Simulation summary

Ac$_2$Al$_4$Cd$_3$Mg (C222) / DFT-PBEsol / bulk modulus K: 64 GPa
Br$_2$NiPtSe$_2$ (P$\bar{3}$m1) / r²SCAN+rVV10 / bulk modulus K: 35 GPa
O$_4$TaTi (Cmm2) / DFT-r2SCAN / bulk modulus K: 221 GPa
Al$_6$Ga$_4$Ge$_{36}$Sr$_7$ (P23) / DFT-r2SCAN / bulk modulus K: 62 GPa
Ca$_3$Ga$_4$Si$_4$Sr (P$\bar{6}$m2) / DFT-r2SCAN / bulk modulus K: 62 GPa
AsCd$_2$InS$_2$ (Cmc2$_1$) / r²SCAN+rVV10 / bulk modulus K: 61 GPa
spinel Co$_2$S$_4$Zn / DFT-r2SCAN / bulk modulus K: 117 GPa
LuScPd4Ag4 (Amm2) / DFT-PBEsol / bulk modulus K: 136 GPa
In$_2$SSe (R3m) / DFT-r2SCAN / bulk modulus K: 21 GPa
wolframite-type MgWO4 (P2/c) / DFT-r2SCAN / bulk modulus K: 150 GPa; vs observed: bulk modulus = 160 GPa (wolframite, powder, high-pressure x-ray diffraction)
Na3MgP (P-3m1) / DFT-r2SCAN / bulk modulus K: 13 GPa
MgSi2C2 (R-3m) / DFT-r2SCAN / bulk modulus K: 168 GPa